DFT results

At the r2SCAN+SOC level, TaNbMo8 (space group Cmmm) (under biaxial strain of -1% in the (001) plane) shows a calculated band gap of 0.00 eV.

According to r2SCAN, ZnCd4In2S8 (space group I-4m2) has a m_h* (harmonic average over directions) of 0.508 m0, a max. Γ phonon freq. (computed cell) of 326.5 cm^-1 and an enthalpy of mixing ΔH_mix from the I-4m2 end members Zn5In2S8 and Cd5In2S8 of 5.498 meV per atom.

According to r2SCAN, Ge5S2Se2Te (space group R3m) has a calculated minimum direct band gap of 0.762 eV.

At the TASK level, NaKTa2S4 (space group P-3m1) shows a m_h* (harmonic average over directions) of 0.614 m0.

At the PET-OMat-S (machine-learned potential) level, LuRuSn (space group P4/nmm) shows a Voigt–Reuss–Hill shear modulus of 28.83 GPa, a Young's modulus E in the Hill approximation of 77.32 GPa, a single-crystal elastic constant C11 of 149.6 GPa, a single-crystal elastic constant C12 of 59.04 GPa, a single-crystal elastic constant C13 of 46.28 GPa and a single-crystal elastic constant C33 of 130.1 GPa.

At the r2SCAN+D3(BJ) level, GaBP2 (space group R3m) (+1.5% uniaxial strain along [1-100]) shows a calculated band gap of 0.62 eV.

According to PBEsol, ScNi2Si2 (space group I4/mmm) (remark: without LO-TO splitting) has a highest Γ-point phonon frequency of 474 cm^-1.

At the LDA level, RbO2Cl (space group Cmcm) (under biaxial strain of -0.5% in the (001) plane) shows a calculated minimum direct band gap of 2.618 eV.

In experiments on Cd2GeO4 (amorphous), the optical gap is 3.4 eV. According to HSE06, Cd2GeO4 (space group C2/m) has a calculated band gap of 2.01 eV.

According to r2SCAN+D3(BJ)+SOC, VSnS3Te (space group P3m1) has a total magnetic moment per atom of 0.22 μB/atom.

Experimentally, InN (F-43m) has a highest zone-centre phonon of 457 cm⁻¹ (film, Raman scattering). At the vdW-DF3-opt2 level, cubic InN (pressurized to 5 GPa) (remark: without LO-TO splitting) shows a highest Γ-point phonon frequency of 471 cm^-1.

At the vdW-DF-cx level, AlPd3 (space group Pm-3m) shows a min. optical phonon freq. at Γ (imag. as negative) of 127.8 cm^-1.

At the HSE06 level, Y2SbSe (space group C2/m) shows an atomic volume of 26.6 Å3/atom.

At the HSE06 level, Mg2Ni (space group I4/mcm) (remark: doubtful) shows a density of electronic states g(E) within roughly 0.2 eV on either side of the Fermi level of 0.221 states/eV per atom.

At the BLYP level, MgLaIr2Ge2 (space group P-3m1) shows an enthalpy of formation of -0.69 eV atom⁻¹.

Experiment gives AgInTe2 (I-42d) a band gap of 0.95 eV (photoconductivity). At the PBEsol level, AgInTe2 (space group C2) shows a calculated band gap of 0.00 eV.

As measured, TaAl (phase not stated) has a formation enthalpy of -19.2 kcal/mol (298 K). According to rev-vdW-DF2, TaAl (space group P2_1/m) has an enthalpy of formation of -0.22 eV atom⁻¹.

According to PBEsol, NaInRuH6 (space group P312) has an atomic volume of 11.2 Å3/atom.

At the LDA level, InMnP (space group P4/nmm) (constrained to the MgMnP lattice) (remark: doubtful: it relaxed to a cell whose proportions differ from the given one's by over 8%) shows a calculated band gap of 0.00 eV.

According to WC, Na2CaHfTe4 (space group P2/m) (remark: doubtful: the gap is so narrow that the bands may be inverted) has a m_h* (harmonic average over directions) of 0.250 m0.

At the HSE06 level, Tl3BiSe4 (space group I4/mmm) shows a density of electronic states g(E) within roughly 0.2 eV on either side of the Fermi level of 0.393 states/eV per atom.

According to PBEsol, Rb2InBiCl6 (space group R3) has a static relative permittivity of 15.6.

According to TASK, Al3PAs2 (space group Imm2) has a m_h* (harmonic average over directions) of 0.327 m0.

According to MACE-MPA-0 (machine-learned potential), Hf4GaPb (space group I422) has a min. optical phonon freq. at Γ (imag. as negative) of 37.68 cm^-1.

According to B3LYP, K2ZnGeCl6 (space group R3) (biaxially strained by +3% in the (10-10) plane, cell otherwise fixed) (remark: without LO-TO splitting) has a highest Γ-point phonon frequency of 330 cm^-1.

According to r2SCAN, wurtzite MgSe (space group P63mc) (+0.75% biaxial strain in the (11-20) plane) has a strain energy of 0.676 meV per atom and an average in-plane stress (tensile positive) of 0.554 GPa.

At the PBEsol level, WVC2 (space group P-6) shows an atomic volume of 10.4 Å3/atom.

Experiment gives Au0.5Ag0.5 (alloy, Fm-3m) a plasma energy of 9.02 eV (film, Drude term of a Drude plus two-critical-point model). At the PBEsol level, AgAu (space group P4/nmm) shows a density of electronic states g(E) within roughly 0.2 eV on either side of the Fermi level of 0.294 states/eV per atom, a direction-averaged Drude plasma frequency of 8.679 eV, a bare in-plane plasma frequency ω_p,ab of 8.908 eV, an ω_p ∥ c of 8.201 eV, a (ρλ)_avg over directions of 8.742 10⁻¹⁶ Ω m² and an ab-plane ρ × λ of 8.270 10⁻¹⁶ Ω m².

According to MS-PBEl, Cd2SeTe (space group P4/nmm) has an enthalpy of formation of -0.33 eV atom⁻¹.

At the LDA level, HfZrCSb (space group P63mc) shows a density of electronic states g(E) within roughly 0.2 eV on either side of the Fermi level of 0.479 states/eV per atom.

At the r2SCAN level, Rh2PdAl (space group I4/mmm) shows a density of electronic states g(E) within roughly 0.2 eV on either side of the Fermi level of 1.189 states/eV per atom, a Fermi velocity averaged over the Fermi surface of 2.404 10⁵ m/s, a direction-averaged Drude plasma frequency of 4.068 eV, a bare in-plane plasma frequency ω_p,ab of 4.169 eV, an ω_p ∥ c of 3.857 eV and a (ρλ)_avg over directions of 9.334 10⁻¹⁶ Ω m².

According to WC, CuRhAl2 (space group P4/mmm) (remark: doubtful: it includes the strain energy of another functional's geometry) has an enthalpy of mixing ΔH_mix from the Pm-3m end members RhAl and CuAl of -23.56 meV per atom.